Simulation summary

DFT-PBE run on ZnCdSeTe (space group P3m1, no. 156) finished: unit-cell parameter a = 4.349 angstrom, c-axis lattice parameter = 7.248 angstrom, density ρ = 5.375 g/cc, average distance from each atom to its closest neighbor = 2.637 angstrom
LAK run on AlCuCoTi (space group Pmmm, no. 47) (remark: doubtful: it includes the strain energy of another functional's geometry) finished: formation enthalpy = -0.2 eV atom⁻¹
DFT-PBE run on Ir2CoRuSi8 (space group P2/m, no. 10), -1.5% uniaxial deformation along [010] finished: unit-cell parameter a = 7.048 angstrom, cell length b = 3.826 angstrom, c-axis lattice parameter = 7.067 angstrom, density ρ = 7.202 g/cc, average distance from each atom to its closest neighbor = 2.368 angstrom, minimum first-shell coordination distance d_min of Ru = 2.414 angstrom
PET-OMat-S (machine-learned potential) run on Sn3HfS8 (space group Cmmm, no. 65), under an applied pressure of 1.5 GPa finished: volume = 23 Å³/atom
DFT-PBEsol run on Sn3Cu2Ni6Pd (space group P-3m1, no. 164), -4.5% equibiaxial strain in (0001) finished: computed E_gap = 0.0 eV
DFT (LDA) run on ZnInCo4 (space group P-6m2, no. 187) finished: formation enthalpy = 0.2 eV atom⁻¹
SevenNet-0 (machine-learned potential) run on Al2ScLuO6 (space group P4/mmm, no. 123) finished: softest optical mode frequency at q = 0 (negative if unstable) = -272.1 cm-1
HSE06@PBE run on Ca2NI (space group R-3m, no. 166), -2% uniaxial deformation along [11-20] finished: computed E_gap = 3.4 eV
MACE-MPA-0+D3(BJ) (machine-learned potential) run on BiCdO2Cl (space group P21/m, no. 11), +0.5% uniaxial deformation along [001] finished: volume = 19 Å³/atom; vs experiment: unstrained BiCdO2Cl (P21/m): volume = 18.65 Å³/atom (293 K, diffraction)
PBE+D3(BJ) run on NbS2Cl2 (space group C2/m, no. 12), -3.6% uniaxial deformation along [001] finished: harmonic mean of the directional hole effective masses = 2.000 m_e, strain energy = 2.601 meV/atom, tension-positive uniaxial stress = -1.021 GPa
PET-OMat-S (machine-learned potential) run on LaAsP2 (space group C2/m), +1.5% biaxial strain in the (010) plane finished: volume = 22 Å³/atom
MACE-MPA-0+D3(BJ) (machine-learned potential) run on NbTaLi2O6 (space group P4/mmm, no. 123) finished: volume = 12 Å³/atom
GFN1-xTB (tight binding) run on ruthenium(IV) oxide (RuO2) (space group P42/mnm, no. 136), +0.5% uniaxial deformation along [001] finished: softest optical mode frequency at q = 0 (negative if unstable) = 151.4 cm-1
r2SCAN+D3(BJ) run on Al2Ga6TeSe7 (space group P3m1, no. 156) finished: unit-cell parameter a = 3.792 angstrom, c-axis lattice parameter = 32.48 angstrom, density ρ = 4.733 g/cc, average distance from each atom to its closest neighbor = 2.462 angstrom, minimum first-shell coordination distance d_min of Se = 2.450 angstrom, maximum first-shell Se–neighbour separation r_max = 2.475 angstrom
DFT-PBE run on TiZr2TaSi4 (space group Pmm2), +0.8% uniaxial strain along [010] finished: unit-cell parameter a = 3.740 angstrom, cell length b = 7.663 angstrom, c-axis lattice parameter = 4.660 angstrom, density ρ = 6.510 g/cc, average distance from each atom to its closest neighbor = 2.642 angstrom, minimum first-shell coordination distance d_min of Si = 2.593 angstrom
DFT-PBEsol run on ordered InP0.5As0.5 (space group Pm, no. 6), Pm chemical order, 44% hetero-pairs finished: formation enthalpy = -0.2 eV atom⁻¹
PBE+U run on MnCuMg6O8 (space group P4/mmm, no. 123) finished: largest on-site spin moment = 4.420 Bohr magnetons
DFT-PBEsol run on Cu6Au (space group R-3m, no. 166), -1.5% uniaxial deformation along [0001] finished: volume = 12 Å³/atom
SevenNet-l3i5 (machine-learned potential) run on Rb3K3Au2O2 (space group P-4m2) (remark: without LO-TO splitting) finished: ω_max(Γ) = 255 cm-1
DFT (r2SCAN) run on Sn2Fe5MnGe2 (space group Cm, no. 8) finished: density of electronic states g(E) within roughly 0.2 eV on either side of the Fermi level = 0.532 states/eV per atom, spin polarisation of the electronic states near the Fermi level = -24.46 %, largest on-site spin moment = 3.010 Bohr magnetons
DFT-PBE run on RuCu (space group P3m1) finished: density of electronic states g(E) within roughly 0.2 eV on either side of the Fermi level = 1.072 states/eV per atom
DFT (r2SCAN) run on B6Sb (space group R-3m, no. 166) finished: electron band mass = 0.21 m_e
DFT-PBEsol run on cerium monoxide (CeO) (space group R3m, no. 160), under an applied pressure of 3 GPa (remark: not the ground state) finished: largest on-site spin moment = 0.786 Bohr magnetons
DFT (LDA) run on NiIrGe2 (space group P21/m, no. 11) finished: density of electronic states g(E) within roughly 0.2 eV on either side of the Fermi level = 0.282 states/eV per atom
DFT (r2SCAN) run on rock-salt CsCl (space group Fm-3m) finished: volume = 43 Å³/atom; vs experiment: volume = 43.24 Å³/atom (diffraction)
DFT-PBEsol run on Ag3Ni (space group Pm-3m, no. 221) finished: Fermi-surface average of v_F = 4.942 10⁵ m/s
DFT-PBEsol run on AlIn3N3As (space group P3m1, no. 156) finished: density ρ = 5.976 g/cc, average distance from each atom to its closest neighbor = 2.122 angstrom, unit-cell parameter a = 3.635 angstrom, c-axis lattice parameter = 23.73 angstrom, first-shell ⟨d⟩ at the In site = 2.191 angstrom
HSE06@PBE run on SnSSe, sheet, -1.2% uniaxial strain along a shortest lattice vector finished: computed E_gap = 1.6 eV
DFT-PBE run on MnBi2SnO6 (space group Cm) finished: density of electronic states g(E) within roughly 0.2 eV on either side of the Fermi level = 0.103 states/eV per atom, spin polarisation of the electronic states near the Fermi level = 16.96 %, largest on-site spin moment = 3.776 Bohr magnetons
MACE-MPA-0 (machine-learned potential) run on titanium monosilicide (TiSi) (space group Cmmm, no. 65), +1% equibiaxial strain in (010) finished: strain energy = 1.029 meV/atom, ⟨σ_∥⟩ (tension positive) = 0.960 GPa
DFT-PBEsol run on silver(I) selenide (Ag2Se) (space group Pn-3m, no. 224) finished: computed E_gap = 1.2 eV; vs experiment: Ag2Se (P212121): band gap = 0.15 eV
DFT-PBEsol run on Mg5Cd2O7 (space group C2/m) finished: volume = 11 Å³/atom